Computed values

Formula & Symmetry & experiment & Theory & ΔEf [eV/atom] \\
\hline
NaCaBe₂(BO₃)₂F & Cc & - & DFT-r2SCAN & -2.94 \\
Ba(SCN)₂ & C2/c & - & DFT-r2SCAN & -0.59 \\
TiVO₄ & I4₁md & - & r2SCAN+U & -2.86 \\
Fe₂(SeO₃)₃ & P6₃/m & Fe2(SeO3)3 (phase not stated): formation enthalpy = -1706.2 kJ/mol (298 K) & r2SCAN+U & -1.18 \\
ZnO & R3m & ZnO (hexagonal, P63mc): formation enthalpy = -350.5 kJ/mol (298 K) & DFT-r2SCAN & -1.63 \\
Zn₃Sb₄O₆F₆ & I4̄3m & - & DFT-r2SCAN & -1.98 \\
Nd₂Cu(SO₄)₂(TeO₃)₂ & P1̄ & - & DFT-r2SCAN & -1.97 \\
CaCoOS & P63mc & - & DFT-r2SCAN & -1.87 \\
CsEuBr3 & Pnma & - & r2SCAN+rVV10 & -2.23 \\
PtSe & P4₂/mmc & - & DFT-r2SCAN & -0.38 \\
Hf₂CP & P6₃/mmc & - & DFT-r2SCAN & -1.24 \\
C14 TaCo₂ & - & - & DFT-r2SCAN & -0.10 \\
ScPd & Pm3̄m & formation enthalpy = -178.6 kJ/mol, or -0.9255 eV/atom (powder, direct synthesis calorimetry) & DFT-r2SCAN & -0.91 \\
KSn₂Cl₅ & I4/mcm & - & r2SCAN+rVV10 & -1.51 \\
CaSn(CO₃)₂ & R3̄ & - & DFT-r2SCAN & -1.87 \\
SrGaTaO₅ & C2/c & - & DFT-r2SCAN & -2.95 \\
sulfospurrite (Ca₅Si₂O₈(SO₄)) & - & - & DFT-r2SCAN & -3.04 \\
AlGeTe & R3̄m & - & r2SCAN+rVV10 & -0.33 \\
ScInO₃ & R3̄ & - & DFT-r2SCAN & -2.82 \\
Ca₂AlF₇ & Pnma & - & DFT-r2SCAN & -4.09 \\
Ba₃HfF₁₀ & Cmcm & - & DFT-r2SCAN & -4.22 \\
CsCdBr₃ & P6₃/mmc & formation enthalpy = -743 kJ/mol (powder, 298.1 K, solution calorimetry) & r2SCAN+rVV10 & -1.50 \\
triclinic SmBO₃ & - & - & DFT-r2SCAN & -3.33 \\
ordered Hf₀.₅Ti₀.₅S₃ & Pm & - & r2SCAN+rVV10 & -1.27 \\